First-principles data

Ti3Si4C7 in R3m, +1% equibiaxial strain in (10-10); GGA-PBEsol; frequency of the lowest Γ-point optical mode (negative values denote imaginary frequencies) 39.00 1/cm
Sn3ZnO4 in Amm2, -2% equibiaxial strain in (001); MACE-MPA-0+D3(BJ) (machine-learned potential); frequency of the lowest Γ-point optical mode (negative values denote imaginary frequencies) 50.13 1/cm
Be3Zn3SeTe5 in P3m1; GGA-PBEsol; frequency of the lowest Γ-point optical mode (negative values denote imaginary frequencies) 30.19 1/cm
VPd in P4/nmm; PET-OMat-S (machine-learned potential); frequency of the lowest Γ-point optical mode (negative values denote imaginary frequencies) 113.9 1/cm
MgLaAg2 in R-3m; MACE-MPA-0 (machine-learned potential); frequency of the lowest Γ-point optical mode (negative values denote imaginary frequencies) 73.66 1/cm
monoclinic gallium oxide, -1% equibiaxial strain in (001); GGA-PBEsol; frequency of the lowest Γ-point optical mode (negative values denote imaginary frequencies) 106.3 1/cm; average high-frequency dielectric constant 4.159; zero-frequency electronic refractive index (directional average) 2.039; vs lab value: unstrained Ga2O3 (C2/m): electronic permittivity 3.7 (from n squared), refractive index 1.93
CsRbY2Se4 in P-6m2; GGA-PBEsol; frequency of the lowest Γ-point optical mode (negative values denote imaginary frequencies) 36.37 1/cm; average high-frequency dielectric constant 5.747; lattice thermal conductivity (κxx + κyy + κzz)/3 at 300 K 2.379 W/mK; κ_lat ⊥ c at 300 K 2.954 W/mK; lattice thermal conductivity in the c direction at 300 K 1.229 W/mK; Tr(κL)/3 at 300 K with zero isotopic mass variance 2.397 W/mK
Ga2Se3 (gallium(III) selenide) in I41md, +2.4% equibiaxial strain in (001); SOGGA; frequency of the lowest Γ-point optical mode (negative values denote imaginary frequencies) 40.18 1/cm; average high-frequency dielectric constant 6.147; zero-frequency electronic refractive index (directional average) 2.479; ne − no -0.118; vs lab value: unstrained Ga2Se3 (F-43m): refractive index 2.7 (Wemple-DiDomenico fit to the index from reflectance below the gap); unstrained Ga2Se3 (phase not stated): electronic permittivity 8.9
NbAuPd in Cmme; r²SCAN; frequency of the lowest Γ-point optical mode (negative values denote imaginary frequencies) 51.03 1/cm
LiMgLaPd2 in I-4m2, +1.6% uniaxial strain along [100], other dimensions held; GGA-PBEsol; frequency of the lowest Γ-point optical mode (negative values denote imaginary frequencies) 78.42 1/cm
CsRbScInO4 in P2/m; SevenNet-0 (machine-learned potential); frequency of the lowest Γ-point optical mode (negative values denote imaginary frequencies) 48.04 1/cm
MgFePt2 in P4/mmm, +1% biaxial strain in the (001) plane, other dimensions held; GGA-PBEsol; frequency of the lowest Γ-point optical mode (negative values denote imaginary frequencies) 80.89 1/cm
Hf2SnSiO8 in Cmm2; GGA-PBEsol; frequency of the lowest Γ-point optical mode (negative values denote imaginary frequencies) 64.16 1/cm; average high-frequency dielectric constant 4.572; zero-frequency electronic refractive index (directional average) 2.138
Ti3Au in P4/mmm, -1% equibiaxial strain in (001); HSE; frequency of the lowest Γ-point optical mode (negative values denote imaginary frequencies) 105.0 1/cm
ilmenite-type lithium niobate, -1% equibiaxial strain in (11-20); GGA-PBEsol; frequency of the lowest Γ-point optical mode (negative values denote imaginary frequencies) 169.9 1/cm
alpha-lithium oxide, uniaxially strained by +3% along [001]; PBEsol+D3(BJ); frequency of the lowest Γ-point optical mode (negative values denote imaginary frequencies) 470.9 1/cm
Li2HgSnSeTe3 in Cm, uniaxially strained by +1.6% along [010]; PET-OMat-S (machine-learned potential); frequency of the lowest Γ-point optical mode (negative values denote imaginary frequencies) 32.66 1/cm
Cu2GaScS4 in I-42m; MACE-MPA-0 (machine-learned potential); frequency of the lowest Γ-point optical mode (negative values denote imaginary frequencies) 66.20 1/cm
CoPdAg2In in P3m1; r²SCAN; frequency of the lowest Γ-point optical mode (negative values denote imaginary frequencies) 92.74 1/cm
Na2TlPO4 in I-42m; AM05; frequency of the lowest Γ-point optical mode (negative values denote imaginary frequencies) 40.06 1/cm
Pd2Sn3 in P-3m1, in the Pd2Ga3 lattice; HSE; frequency of the lowest Γ-point optical mode (negative values denote imaginary frequencies) 107.1 1/cm
MoPt2-type VPt2 in Immm, -0.75% biaxial strain in the (010) plane; HSE; frequency of the lowest Γ-point optical mode (negative values denote imaginary frequencies) 110.5 1/cm
ScB4N5 in I-4m2; GGA-PBEsol; frequency of the lowest Γ-point optical mode (negative values denote imaginary frequencies) 41.44 1/cm
GeO2 (germanium dioxide) in P21/c; GGA-PBEsol; frequency of the lowest Γ-point optical mode (negative values denote imaginary frequencies) 31.56 1/cm; average high-frequency dielectric constant 2.943; zero-frequency electronic refractive index (directional average) 1.716; vs lab value: GeO2 (P42/mnm): electronic permittivity 4.4 (along c); GeO2 (amorphous): refractive index 1.61 (at 587.1 nm)